When ordered Hf0.6Zr0.4N (R-3m, #166) (-1% biaxial strain in the (0001) plane) is calculated with WC, the mean density of states in a window of roughly ±0.2 eV centred on EF is 0.331 states/eV per atom.
When Al4Sr (I4/mmm) is measured, the density is 2.948 g/cm³ (X-ray density) and a = 4.459 Å (BaAl4 type). We ran PBEsol on Al4Sr (I4/mmm, #139) and found that its density is 2.985 g/cm3, its mean nearest-neighbour distance is 2.779 Å, its unit-cell parameter a is 4.406 Å, its lattice parameter c is 11.21 Å and its first-shell ⟨d⟩ at the Al site is 2.660 Å.
When Ba2EuSi6 (P-3m1) is calculated with PBEsol, the largest atomic spin magnetic moment is 6.469 μB.
We ran PBE on Sn2TiN4 (I-42d, #122) and found that its average electron effective mass is 0.45 m₀.
When ZrSc2BaS4 (C2/m, #12) is calculated with MACE-MPA-0 (machine-learned potential), the heat of formation is -1.7 eV atom⁻¹.
When Ti5MoAl10 (P4mm) is calculated with r2SCAN, the heat of formation is -0.4 eV atom⁻¹.
We ran r2SCAN on Ni2Pt3CoSi3 (P3m1, #156) and found that its mean density of states in a window of roughly ±0.2 eV centred on EF is 0.411 states/eV per atom, its electron spin polarization in an energy window around EF is -25.15 % and its largest atomic spin magnetic moment is 2.108 μB.
We ran SCAN on BiRuLa2O6 (R3) and found that its net spin moment is 0.1 μB/atom.
Experiment gives unstrained SiC (6-layer polytype, P63mc) a volume of 10.36 Å³/atom (diffraction). When 6H-SiC (P63mc) (-0.5% uniaxial strain along [11-20]) is calculated with PET-MAD-S 1.6 (machine-learned potential), the cell volume per atom is 10 Å^3/atom.
When pyrite-type platinum diphosphide (Pa-3, #205) is calculated with MACE-MPA-0 (machine-learned potential), the GH is 106.9 GPa, the VRH Young's modulus is 268.3 GPa, the C11 is 392.1 GPa, the C12 is 77.25 GPa, the C44 is 82.17 GPa and the Poisson's ratio νH in the Hill approximation is 0.255.
We ran MACE-MPA-0 (machine-learned potential) on AlBN2 (P3m1, #156) (remark: doubtful: it includes the strain energy of another functional's geometry) and found that its heat of formation is -0.6 eV atom⁻¹.
Experimentally, unstrained Si3N4 (P63/m) has a volume of 10.39 Å³/atom (200 K, diffraction). We ran SevenNet-0+D3(BJ) (machine-learned potential) on beta-silicon nitride (+2% biaxial strain in the (10-10) plane) and found that its cell volume per atom is 11 Å^3/atom.
When SnZrPb2O6 (P4mm, #99) (at 7.5 GPa) is calculated with HSE06@PBE, the calculated energy gap is 3.5 eV.
As measured, unstrained Sn4Ni3 (C2/m) has a band gap of 0 eV (metallic, no gap). We ran LDA on Sn4Ni3 (C2/m, #12) (-2% biaxial strain in the (100) plane) and found that its calculated energy gap is 0.0 eV.
When ordered InP0.4As0.4Sb0.2 (I-4m2, #119) is calculated with PBEsol, the heat of formation is -0.1 eV atom⁻¹.
When CaB2MnO6 (R-3) is calculated with PBE+U, the cell volume per atom is 10 Å^3/atom.
When Hf2ZrTiO8 (P-42m) (-4.5% biaxial strain in the (001) plane) is calculated with PBE, the mean in-plane stress σ∥ (positive = tensile) is -22.72 GPa.
We ran GLLB-SC on KSrCO3F (P-6m2) (-1% biaxial strain in the (0001) plane) and found that its average electron effective mass is 0.65 m₀.
We ran PET-OMAD-S+D3(BJ) (machine-learned potential) on ordered Mg0.5Cd0.5SnO3 (R3, #146) (+4.5% uniaxial strain along [0001], other dimensions held) and found that its E(ε) − E(0) is 13.46 meV per atom and its σ_uniaxial (tensile > 0) is 7.932 GPa.
We ran WC on Al2RhRu (Pm, #6) (remark: doubtful: it includes the strain energy of another functional's geometry) and found that its relative energy E_rel (reference: P2/m structure) is -3.40 meV per atom.
When ordered In0.25Al0.75N (Cm, #8) (-1.5% uniaxial strain along [010]) is calculated with r2SCAN, the calculated energy gap is 2.7 eV.
We ran LAK on NbTa2C3 (Immm, #71) and found that its mean density of states in a window of roughly ±0.2 eV centred on EF is 0.298 states/eV per atom.
We ran PBE on Zn3SiO5 (P4/nmm, #129) (+0.5% biaxial strain in the (001) plane) and found that its average electron effective mass is 0.27 m₀.
We ran PBE on AuInSb2 (P-4m2, #115) and found that its heat of formation is 0.0 eV atom⁻¹.